Simulation summary

GGA-PBE gives AlMn₃Ge in #221 (10 GPa) a length of lattice vector a of 4.342 Å, a ρ_calc of 5.363 g/cc, a mean nearest-neighbor separation of 2.351 Å and a mean bond length between the Ge site and its 6 nearest neighbours of 2.171 Å.
GGA-PBE gives AlGaN₂ in #8 a length of lattice vector a of 11.66 Å, a b-axis lattice constant of 3.175 Å, a unit-cell edge length c of 5.494 Å, a ρ_calc of 4.617 g/cc, a mean nearest-neighbor separation of 1.920 Å and a ∠(a, c) of the conventional cell of 118.1 °.
GGA-PBEsol predicts that VNbO4 in Cmmm has a length of lattice vector a of 6.568 Å, a b-axis lattice constant of 6.661 Å, a unit-cell edge length c of 2.954 Å, a ρ_calc of 5.341 g/cc, a mean nearest-neighbor separation of 1.972 Å and a shortest V–X distance (X in the first shell) of 1.962 Å.
GGA-PBEsol predicts that a two-dimensional structure of Hg₃AsSe₄I has a length of lattice vector a of 7.628 Å, a mean nearest-neighbor separation of 2.552 Å, a distance between the outermost atomic planes of 3.532 Å, a shortest I–X distance (X in the first shell) of 3.051 Å and a distance from iodine to the furthest atom in its first coordination sphere of 3.051 Å.
r²SCAN gives Nb₂AlScO₈ in #21 (+3.6% (010) biaxial strain) a length of lattice vector a of 5.666 Å, a b-axis lattice constant of 9.446 Å, a unit-cell edge length c of 5.679 Å, a ρ_calc of 4.215 g/cc, a mean nearest-neighbor separation of 1.986 Å and a shortest Sc–X distance (X in the first shell) of 2.085 Å.
As measured, La2Zr2O7 (Fd-3m) has a = 10.793 Å (298 K) and a density of 5940 kg/m³. GGA-PBEsol predicts that lanthanum zirconium oxide pyrochlore has a length of lattice vector a of 10.74 Å, a ρ_calc of 6.139 g/cc and a mean nearest-neighbor separation of 2.159 Å.
GGA-PBEsol predicts that HfAl₂SrO₆ in #44 has a length of lattice vector a of 5.308 Å, a b-axis lattice constant of 7.416 Å, a unit-cell edge length c of 5.209 Å, a ρ_calc of 6.738 g/cc and a mean nearest-neighbor separation of 1.952 Å.
r²SCAN predicts that HfGeSi₂O₈ in #21 has a length of lattice vector a of 5.163 Å, a b-axis lattice constant of 9.276 Å, a unit-cell edge length c of 5.175 Å, a ρ_calc of 5.833 g/cc and a mean nearest-neighbor separation of 1.814 Å.
GGA-PBE predicts that AlGaInScN₄ in #6 has a length of lattice vector a of 5.301 Å, a b-axis lattice constant of 3.344 Å, a unit-cell edge length c of 5.910 Å, a ρ_calc of 4.954 g/cc and a mean nearest-neighbor separation of 1.976 Å.
In the lab, unstrained MnBaSb2 (I4/mmm) shows a = 4.53, c = 24.34 Å (diffraction). r²SCAN gives MnBaSb₂ in #139 (+0.75% [110] uniaxial strain) a length of lattice vector a of 4.490 Å, a unit-cell edge length c of 24.70 Å, a ρ_calc of 5.815 g/cc, a mean nearest-neighbor separation of 3.070 Å, a shortest Mn–X distance (X in the first shell) of 2.772 Å and a distance from manganese to the furthest atom in its first coordination sphere of 2.772 Å.
GGA-PBE gives GaInS₃ in #12 (+2% (100) biaxial strain) a length of lattice vector a of 16.33 Å, a b-axis lattice constant of 3.874 Å, a unit-cell edge length c of 7.365 Å, a ρ_calc of 4.097 g/cc, a mean nearest-neighbor separation of 2.375 Å and a shortest Ga–X distance (X in the first shell) of 2.300 Å.
GGA-PBE gives W₂TeO₉ in #65 a length of lattice vector a of 7.448 Å, a b-axis lattice constant of 12.78 Å, a unit-cell edge length c of 3.831 Å, a ρ_calc of 5.822 g/cc, a mean nearest-neighbor separation of 1.917 Å and a shortest O–X distance (X in the first shell) of 1.915 Å.
PBE+U gives Cu2CoF5 in C2/c a length of lattice vector a of 10.62 Å, a b-axis lattice constant of 5.326 Å, a unit-cell edge length c of 7.349 Å and a ∠(a, c) of the conventional cell of 108.2 °.
Experiment gives RuHf (Pm-3m) a = 3.225 Å (diffraction). GGA-PBEsol predicts that B2 RuHf has a length of lattice vector a of 3.210 Å, a ρ_calc of 14.04 g/cc, a mean nearest-neighbor separation of 2.780 Å, a shortest Ru–X distance (X in the first shell) of 2.780 Å and a distance from ruthenium to the furthest atom in its first coordination sphere of 2.780 Å.
GGA-PBE gives PbHg₂P₂ in #115 (6 GPa) a length of lattice vector a of 3.783 Å, a unit-cell edge length c of 7.716 Å, a ρ_calc of 10.08 g/cc, a mean nearest-neighbor separation of 2.753 Å, a shortest Hg–X distance (X in the first shell) of 2.700 Å and a distance from mercury to the furthest atom in its first coordination sphere of 2.778 Å.
GGA-PBEsol predicts that Nb3MoO8 in C222 has a length of lattice vector a of 5.652 Å, a b-axis lattice constant of 8.575 Å, a unit-cell edge length c of 5.664 Å, a ρ_calc of 6.081 g/cc, a mean nearest-neighbor separation of 1.983 Å and a shortest O–X distance (X in the first shell) of 1.944 Å.